Calculated properties

crystal & space group & case & lab value & method & theoretical bandgap energy [eV] \\
\hline
ordered Al0.25Ga0.75N & P3m1, #156 & uniaxial strain ε = -2.25% along [11-20] & Al0.25Ga0.75N (alloy): optical gap = 4.2 eV (film, nanostructure, 10 K, approximate absorption edge, waveguide layer in GaN quantum dot heterostructure, photoluminescence excitation) & AM05 & 2.3 \\
CuMnO2 & P-1, #2 & uniaxial strain ε = +3% along [001] & - & PBE & 0.8 \\
Y4Te3 & R-3m, #166 & - & - & LDA & 0.0 \\
AgAuF4 (silver tetrafluoroaurate) & I4/mcm, #140 & +2% biaxial (001) strain at constant perpendicular cell length & - & PBE0@PBE & 4.0 \\
Cu2CdSnO4 & C2/m, #12 & biaxially strained by -1.5% in the (001) plane & - & HSEsol & 1.5 \\
GeSiO3 & - & free-standing 2D crystal & - & PBEsol & 4.3 \\
HP3-silicon disulfide & - & in the unit cell of GeS2 & - & GW (G0W0@PBE) & 4.6 \\
Lu3NbO7 & Cmmm, #65 & - & Lu3NbO7 (alloy, Fm-3m): band gap = 3.8 eV (absorption edge in optical transmission) & MS2 & 2.7 \\
YGa2Al3N6 & Cm, #8 & - & - & HSE06@PBE & 3.5 \\
ordered Cd0.5Zn0.5S0.5Se0.5 & P3m1, #156 & under 1 GPa pressure & Cd0.5Zn0.5S0.5Se0.5 (wurtzite, P63mc): band gap = 2.45 eV (film, 300 K, optical transmission) & HSE06@PBE & 1.6 \\
YTaO4 & I-4m2 & +2.4% biaxial strain in the (001) plane & unstrained YTaO4 (phase not stated): optical gap = 5.0 eV (luminescence excitation spectrum) & HSE06@PBE & 4.2 \\
NbMo2CN2 & P-6m2, #187 & - & - & PBEsol & 0.0 \\
MgGe2SnTe5 & P3m1, #156 & - & - & HSE06 & 0.0 \\
Sr2HfNbO6 & P4/mmm, #123 & under 5 GPa pressure & - & r²SCAN & 0.0 \\
CuGaCl4 & Cmmm, #65 & under 6 GPa pressure & - & GW (G0W0@PBE) & 1.2 \\
zinc-blende ZnSe & F-43m, #216 & +3% biaxial (001) strain at constant perpendicular cell length & unstrained ZnSe (F-43m): band gap = 2.82 eV & r²SCAN & 1.6 \\